According to PBEsol, fcc gold has an elastic stiffness c44 of 37.19 GPa, a Poisson's ratio from the Hill-averaged bulk and shear moduli of 0.432, a polycrystalline longitudinal sound velocity of 3.305 km s⁻¹, a transverse sound velocity vt of the polycrystalline aggregate of 1.141 km s⁻¹ and a θD from the mean sound velocity of 150.3 K. Experiment gives Au (Fm-3m) a C44 of 42 GPa (cubic, single crystal, 296.5 K), a Poisson's ratio of 0.44 (annealed), a longitudinal speed of sound of 3.24 km/s (polycrystal, 295 K), a transverse speed of sound of 1200 m/s, or 1.2 km/s (293 K, hard-drawn) and a Debye temperature of 164 K (calorimetric).